First-principles data

Q: What does r²SCAN give for SrOsPH in P4/nmm, no. 129?
A: The electrical resistivity due to phonon scattering at 300 K in the direction of highest conductivity, calculated with r²SCAN is 16.64 uOhm cm, the ρ_max/ρ_min over crystal directions in r2SCAN is 101.12, the phonon-limited resistivity at 77 K from the Ziman formula (r2SCAN) is 3.76 uOhm cm, the phonon-limited TCR at 300 K is 0.38 % per K, the τ_Drude (300 K, r2SCAN) is 24.0 fs and the plasma energy ħω_p (r2SCAN) is 2.86 eV.

Q: What does GGA-PBEsol give for langasite-type Ba3Ga3NbSi2O14?
A: The magnetization M is 0.00 μB/atom.

Task: estimate the r2SCAN, of the electrons alone, at long wavelengths result for NaIrS2 in Fd-3m, no. 227.
Answer: birefringence magnitude 0.000 and refractive index 2.971

Task: estimate the r²SCAN result for Ra2CaSi in P4/nmm, no. 129.
Answer: enthalpy of formation -0.30 eV/atom

Q: What does r²SCAN give for CaPb2GeS4 in R-3m, no. 166?
A: The me* is 0.30 m0.

Q: What does DD-RSH-CAM with spin-orbit coupling give for YAlGeO5 in Pbam, no. 55?
A: The theoretical VBM–CBM gap is 7.48 eV.

Q: What does r2SCAN+rVV10 give for Li5Al6F4 in P-3m1?
A: The spin polarization of the current (negative for minority spin) is 0.0 %, the rms electron velocity at the Fermi level is 10.11 10⁵ m/s, the product of bulk resistivity and electron mean free path is 15.0 10⁻¹⁶ Ω m², the resistivity times electron mean free path along the axis where the product is smallest is 10.0 10⁻¹⁶ Ω m² and the maximum plasma frequency over all directions is 7.43 eV.

Q: What does a learned potential, harmonic, on a structure that the potential relaxed and DFT didn't give for NaAlSiSe4 in I222, no. 23 (element: Na)?
A: The lowest Γ-point optical phonon frequency from a machine-learned potential (negative if imaginary) is 37 cm^-1, the highest Γ-point phonon frequency without LO-TO splitting (machine-learning potential) is 479 cm^-1, the lowest vibrational wavenumber among modes that double the unit cell (machine-learned force field, negative when imaginary) is 29 cm^-1, the frequency of the most unstable phonon mode with a machine-learned interatomic potential (negative, or 0 if all modes are stable) is 0 cm^-1, the MLIP maximum phonon frequency is 502 cm^-1 and the MLIP-predicted mean phonon wavenumber is 194 cm^-1.

Q: What does r²SCAN give for KSrBi2O6 in I-42m, no. 121?
A: The minimum principal-axis plasma energy ħω_p,min is 3.40 eV, the solar absorptivity of a planar surface is 63 %, the plasmonic quality factor −ε1/ε2 at 633 nm is 0.00, the R(633 nm) is 10 %, the visible light transmittance of a film 10 nm thick is 79 % and the reflectivity difference ΔR between polarisations at λ = 633 nm is 3 points.

Task: estimate the r2SCAN+rVV10 result for CsRbMoSe4 in Pnma, no. 62.
Answer: mean atomic volume 34.0 Å^3/atom

Task: estimate the a learned potential, on a structure that the potential relaxed and DFT didn't result for Sr2S3O11 in P1, no. 1.
Answer: equilibrium volume V0 from ML force field relaxation only (no DFT relaxation) 14.30 Å^3/atom, formation energy from a machine-learning potential on its own relaxed structure without DFT relaxation -2.212 eV/atom and MLP-predicted formation energy with respect to competing phases for a structure relaxed by the MLP only, without DFT 29 meV per atom

Task: estimate the r²SCAN result for Zn2P2Se6 in R-3.
Answer: electronic contribution to the dielectric constant from r2SCAN 7.72

Q: What does a learned potential, on a structure that the potential relaxed and DFT didn't give for Li5TlB4 in Pmm2, no. 25?
A: The equilibrium volume V0 from ML force field relaxation only (no DFT relaxation) is 12.69 Å^3/atom, the formation energy from a machine-learning potential on its own relaxed structure without DFT relaxation is -0.189 eV/atom and the MLP-predicted formation energy with respect to competing phases for a structure relaxed by the MLP only, without DFT is 64 meV per atom.

Task: estimate the r²SCAN result for Mg3Pd2AuH3 in P2/m, no. 10.
Answer: crystal density 7.34 g/cc, energy above the convex hull of competing phases 43 meV per atom, cohesive energy 3.05 eV/atom and DOS(EF) 0.19 per eV per atom

Task: estimate the HSE result for Cr2Se3 in P6_3/mcm, no. 193.
Answer: theoretical VBM–CBM gap 0.00 eV

Q: What does PBEsol, quasi-harmonic to first order give for PrRuC2 in Amm2?
A: The mean linear CTE (300–1000 K, PBEsol) is 7.1 10⁻⁶/K, the average linear thermal expansion coefficient at 300 K (PBEsol) is 6.4 10⁻⁶/K, the GGA-PBEsol mean Grüneisen coefficient at 300 K is 1.25 and the PBEsol temperature derivative of pressure at constant volume at 300 K is 2.81 MPa/K.

Q: What does r²SCAN give for α-LiFeO2-type LiInO2?
A: The electronic contribution to the dielectric constant is 3.96, the lowest optical phonon frequency is 130 cm^-1, the highest phonon frequency at Γ with the non-analytical term correction is 672 cm^-1 and the in-phase vibration frequency of Li and its periodic replicas is 302 cm^-1.

Task: estimate the HSE result for Li5TiP3 in C2/m, no. 12.
Answer: theoretical VBM–CBM gap 1.25 eV

Task: estimate the r²SCAN result for Ca4TiN4 in P-1.
Answer: theoretical Kane energy parameter of the lowest vertical band-to-band transition 0.08 eV

Q: What does r²SCAN give for Cs3AgCl2 in P4/mmm, no. 123?
A: The electronic contribution to the dielectric constant is 4.11, the lowest optical phonon frequency is 31 cm^-1, the highest phonon frequency at Γ with the non-analytical term correction is 149 cm^-1 and the Ag Einstein frequency (other atoms held fixed) is 50 cm^-1.

Q: What does r2SCAN+rVV10 give for Lu2GeS4 in C2/m, no. 12?
A: The largest principal effective mass of holes is 1.88 m0, the splitting between the top two valence bands at the VBM is 0.99 eV, the minimum interband spacing to the next-higher band over near-edge electron states is 0.45 eV and the smallest vertical energy distance from the hole band to the next band near the VB edge is 0.83 eV.

Task: estimate the r2SCAN+rVV10 result for Ac3Si3F2 in Cmcm (remark: the magnetic order is undecided).
Answer: magnetization M 0.09 μB/atom

Q: What does r2SCAN, of the electrons alone, at long wavelengths give for HgZnBe2Te4 in I-4?
A: The birefringence magnitude is 0.107 and the refractive index is 2.897.

Task: estimate the r2SCAN+rVV10 result for AuSbAs in P213.
Answer: magnetization M 0.00 μB/atom

Task: estimate the r²SCAN result for CsBa2H2I3 in P4mm, no. 99.
Answer: magnetization M 0.00 μB/atom

Q: What does r2SCAN, for one domain at 0 K give for CaMg2Ga2N4 in Cm, no. 8?
A: The unsigned longitudinal piezoelectric modulus d in the c direction is 1.2 pC/N.

Task: estimate the r²SCAN result for Ba3Nb6Si4O26 in P31m.
Answer: crystal density 4.51 g/cc, energy above the convex hull of competing phases -17 meV per atom and cohesive energy 6.63 eV/atom

Q: What does r2SCAN+rVV10 give for BaSb2O6 in P-31m, no. 162?
A: The total (electronic + ionic) dielectric constant is 9.1.

Task: estimate the r²SCAN result for K3NaAu2As2 in C2/m, no. 12.
Answer: electronic contribution to the dielectric constant 6.92

Q: What does the Hubbard-I limit (on PBEsol, with multiplets scaled to measurement) give for Eu2SnCl6 in P-62m?
A: The valency of the f-element ion within the Hubbard-I approximation is 2.

Task: estimate the r2SCAN+D4 result for Ge5Te4S in R3m, no. 160.
Answer: enthalpy of formation -0.05 eV/atom

Q: What does r²SCAN give for PbTeO3 in P4_1, no. 76?
A: The mean atomic volume is 17.7 Å^3/atom.
In the lab, PbTeO3 (C2/c) shows a volume of 17.46 Å³/atom (295 K, diffraction).